Computed values

| Compound | Space group | System | Method | Remark | Mean atomic volume [Å³ per atom] | lab value |
|---|---|---|---|---|---|---|
| Fe4 Ta1 Ti1 | F-43m | - | SevenNet-0 (machine-learned potential) | - | 12.8 | - |
| Sc2TeS | R3m | +2% biaxial strain in the (11-20) plane | PET-OMat-S (machine-learned potential) | - | 21.8 | - |
| C4 Ta3 Ti1 | Pmmm | - | r2SCAN | - | 10.9 | - |
| Nb1 Ni2 Si3 | P-4m2 | - | r2SCAN | - | 14.2 | - |
| layered hexagonal MgMoN2 | - | (0001) in-plane biaxial strain of +1% | r2SCAN | - | 9.8 | unstrained MgMoN2 (P63/mmc): volume = 9.68 Å³/atom (298 K, diffraction) |
| Bi1 Na1 Se1 Te1 | R3m | - | r2SCAN | - | 29.8 | - |
| Al3 Cu2 Mg1 | P4/mmm | - | PBEsol | - | 14.8 | - |
| Hf1 Li2 Se5 Sr2 | C2/m | (001) in-plane biaxial strain of -0.5% | BEEF-vdW | doubtful: the cell may not be fully relaxed | 25.0 | - |